First-principles data

WSSe, 2D slab / HSE06@PBE / computed band gap E<sub>g</sub>: 2.32 eV
trigonal LiCuCl<sub>2</sub> (11-20) surface [No. 156], 7.8-Å-thick slab / PBEsol+D3(BJ) / computed band gap E<sub>g</sub>: 2.14 eV
PdAl, (001)-oriented slab, about 7 Å thick, with platinum in place of the outermost aluminum / DFT (PBEsol) / computed band gap E<sub>g</sub>: 0.00 eV
tetragonal KAgTe (100) surface [No. 129], 7.1-Å-thick slab / r²SCAN+D4 / computed band gap E<sub>g</sub>: 1.53 eV
monoclinic BiVP<sub>2</sub>Br<sub>2</sub> [No. 6], 2D slab, 2L / HSEsol / computed band gap E<sub>g</sub>: 0.00 eV
trigonal InGaSe<sub>2</sub> [No. 156], 2D slab, 2L / PBE+D3(BJ) / computed band gap E<sub>g</sub>: 1.04 eV
A-lanthana (0001) surface, 12.1-Å-thick slab / DFT (PBE) / computed band gap E<sub>g</sub>: 4.04 eV; vs experimental value: bulk La2O3 (P-3m1): band gap = 5.4 eV (single crystal, optical absorption edge)
cubic Co<sub>4</sub>AlSiO<sub>8</sub> [No. 216] / HSE03 / computed band gap E<sub>g</sub>: 0.00 eV
orthorhombic Ta<sub>2</sub>WMoSi<sub>8</sub> (010) surface [No. 35], 4.0-Å-thick slab / DFT (r2SCAN) / computed band gap E<sub>g</sub>: 0.00 eV
NaYAgIn, (110) film, about 8 Å thick / DFT-LDA / computed band gap E<sub>g</sub>: 0.00 eV
monoclinic Ru<sub>2</sub>CuAl<sub>6</sub> (100) surface [No. 12], 8.4-Å-thick slab / DFT (PBEsol) / computed band gap E<sub>g</sub>: 0.00 eV
hexagonal indium monotelluride [No. 194] / HSE06@PBE / computed band gap E<sub>g</sub>: 0.71 eV; vs experimental value: InTe (P63/mmc): band gap = 2.1 eV (film, 1 layer, scanning tunnelling spectroscopy)